Calculated properties

## ZrGeO4 (I41/a)
HSE06 results
calculated E_g (direct): 5.922 eV

## silver(I) perrhenate scheelite
PBE results
remark: doubtful
calculated E_gap: 2.49 eV

## full-Heusler TaFe2Al (Fm-3m)
r2SCAN results
remark: without LO-TO splitting
highest Γ-point phonon frequency: 349 cm^-1

## trigonal Al3As2Sb (P3m1, no. 156), +0.5% equibiaxial strain in (0001)
WC results
harmonic mean of the directional hole effective masses: 0.265 m₀

## orthorhombic Sr2Zr2OSe5 (Amm2, no. 38), at a pressure of 1.5 GPa
PBE results
length of lattice vector a: 6.207 Å
unit-cell edge length b: 7.129 Å
unit-cell edge length c: 11.74 Å
crystallographic density D_x: 4.914 g/cm^3
mean distance to the closest neighbouring atom: 2.598 Å
minimum first-shell coordination distance d_min of Sr: 3.177 Å

## tetragonal strontium niobium tin oxide (Sr2NbSnO6) (P4/m, no. 83)
PBE results
formation enthalpy: -2.51 eV per atom

## tetragonal strontium titanium niobium oxide (Sr2TiNbO6) (P4/mmm, no. 123)
PET-OMat-S (machine-learned potential) results
C44: 77.78 GPa
ν_H: 0.270
longitudinal wave speed c_L in a polycrystal: 7.420 km s⁻¹
S-wave velocity of the polycrystalline material: 4.164 km s⁻¹
Debye temperature from elastic wave velocities: 586.4 K

## α-quartz SiO2 (P3121), -1.2% biaxial strain in the (0001) plane
PBEsol results
E(ε) − E(0): 1.356 meV/atom
average in-plane stress (tensile positive): -0.986 GPa

## hexagonal close-packed zinc metal, +1% [0001] uniaxial strain
PBE+D3(BJ) results
mean density of states in a window of roughly ±0.2 eV centred on E_F: 0.184 states/eV per atom
average Fermi velocity: 14.64 10⁵ m/s
σ_uniaxial (tensile > 0): 1.602 GPa

## ζ′-Au5Sn
PET-OMAD-S (machine-learned potential) results
cell volume per atom: 17.8 Å^3/atom
observed: volume = 17.88 Å³/atom (diffraction)

## rhombohedral cadmium manganese telluride (CdMnTe2) (R3m, no. 160)
PBE0 results
remark: not the ground state
calculated E_gap: 2.08 eV
observed: CdMnTe2 (alloy, F-43m): band gap = 2.2 eV (293 K, optical absorption edge)

## monoclinic tantalum niobium nitride (Ta4Nb2N3) (Cm, no. 8), -1% equibiaxial strain in (001)
r2SCAN results
mean density of states in a window of roughly ±0.2 eV centred on E_F: 0.340 states/eV per atom
average in-plane stress (tensile positive): -4.526 GPa

## orthorhombic ordered Ba0.5Sr0.5RuO3 (Imm2, no. 44), +3% [010] uniaxial strain, lateral dimensions fixed
AM05 results
net spin moment: 0.24 μB/atom

## CuPt-ordered In0.5Ga0.5P, -3.6% equibiaxial strain in (10-10)
HSE06@PBE results
calculated E_gap: 1.19 eV
observed: unstrained In0.5Ga0.5P (CuPt-ordered, R3m): band gap = 1.8 eV (298 K, approximate, spontaneously ordered sample)

## rhombohedral TaNbCN (R-3m, no. 166), R-3m ordered phase, 25% dissimilar pairs
PBEsol results
length of lattice vector a: 3.126 Å
unit-cell edge length c: 30.72 Å
crystallographic density D_x: 11.50 g/cm^3
mean distance to the closest neighbouring atom: 2.184 Å

## InGa2AlSb4 (Cm)
PBE results
cell volume per atom: 32.0 Å^3/atom

## tetragonal Re-Fe-Pd-Ni compound ReFePdNi5 (P4/mmm, no. 123)
PBEsol results
cell volume per atom: 11.6 Å^3/atom

## MnCoNi2 (Pmmm)
WC results
net spin moment: 0.00 μB/atom

## trigonal Ta3Pb3C4Ge2 (P3m1, no. 156)
r2SCAN+rVV10 results
crystallographic density D_x: 9.924 g/cm^3
mean distance to the closest neighbouring atom: 2.239 Å
length of lattice vector a: 3.476 Å
unit-cell edge length c: 21.71 Å
average distance from the Ta site to its first coordination shell: 2.081 Å

## Mo2ReS3Se3, ultrathin sheet, under an in-plane biaxial strain of +1.5%
r2SCAN results
remark: doubtful
work function Φ: 4.39 eV

## rhombohedral scandium indium aluminum oxide (ScInAl2O6) (R3, no. 146), (10-10) biaxial strain, ε_∥ = +2%, ε_⊥ = 0
PBEsol results
average in-plane stress (tensile positive): 7.604 GPa

## trigonal ordered AlP0.5As0.5 (P3m1, no. 156), -3% [0001] uniaxial strain
PBE results
E(ε) − E(0): 8.919 meV/atom
σ_uniaxial (tensile > 0): -4.257 GPa

## monoclinic Mn2SO4 (P2/c, no. 13)
PBE results
harmonic mean of the directional hole effective masses: 0.570 m₀
maximum local spin moment: 4.043 μ_B

## vacancy-ordered double perovskite rubidium hexachlorostannate(IV)
r2SCAN results
cell volume per atom: 29.1 Å^3/atom
observed: volume = 28.94 Å³/atom (diffraction)